1. Nb<sub>6</sub>ZnSn (Pm-3, No. 200): revPBE (remark: doubtful: the k-mesh, or the interpolation on it, may be too coarse) density of states N(E) averaged over approximately E<sub>F</sub> ± 0.2 eV 1.534 states/eV per atom
2. 6H-carborundum (P6<sub>3</sub>mc, No. 186), (0001) biaxial strain, ε = +0.5%: SevenNet-l3i5 (machine-learned potential) V/N 10.6 Å³ per atom; vs experiment: unstrained SiC (6-layer polytype, P63mc): volume = 10.36 Å³/atom (diffraction)
3. β-disodium disulfide, (11-20) biaxial strain, ε = +3%: DFT-PBEsol (remark: doubtful) harmonic average of the effective mass of holes over crystal directions 0.861 m_0
4. stannous sulfide, atomically thin sheet: DFT-r2SCAN electron affinity χ 3.11 eV
5. CdGaAlSe4 (I-4): DFT-r2SCAN harmonic average of the effective mass of holes over crystal directions 0.970 m_0
6. Y<sub>2</sub>In<sub>3</sub>BN<sub>6</sub> (Cm, No. 8): HSE03 calculated energy gap 1.39 eV
7. BiScSTe<sub>2</sub> (R3m, No. 160): PBE+D3(BJ) (remark: without LO-TO splitting) highest phonon wavenumber at q = 0 (without LO–TO splitting) 244 cm-1
8. Pb<sub>3</sub>SeTe<sub>2</sub> (C2/m, No. 12): DFT (LDA) (remark: doubtful: it includes the strain energy of another functional's geometry) ΔH<sub>f</sub> -0.38 eV/atom
9. cubic perovskite caesium tin bromide, uniaxial strain ∥ [110]: -1%: DFT-PBEsol calculated energy gap 0.57 eV
10. zinc-blende CdTe (F-43m): DFT (LDA) electron effective mass 0.05 m_0; vs experiment: electron mass = 0.1 m_e (298 K)
11. InBiS<sub>2</sub> (P3m1, No. 156): DFT-PBEsol electron effective mass 0.97 m_0
12. germanium carbide (P3m1, No. 156), (0001) biaxial strain, ε = -4.5%: SevenNet-l3i5+D3(BJ) (machine-learned potential) E(ε) − E(0) 77.16 meV atom⁻¹, direction-averaged in-plane stress σ<sub>ip</sub> (positive for tension) -25.10 GPa
13. KSrHfBiO<sub>6</sub> (F-43m, No. 216), (001) biaxial strain, ε = +2.25%: DFT-PBEsol V/N 14.6 Å³ per atom
14. gallium mononitride: MS2 calculated minimum direct energy gap 2.057 eV; vs experiment: band gap = 3.44 eV (wurtzite, 300 K)
15. CdI2-type silicon(IV) sulfide (P-3m1, No. 164): PBE+D3(BJ) ε<sub>s</sub> 11.7
16. ordered GaTe<sub>0.375</sub>Se<sub>0.375</sub>S<sub>0.25</sub> (Pm, No. 6), shear strain of +4.5% between the [100] and [010] directions: PBE+D3(BJ) electron effective mass 0.14 m_0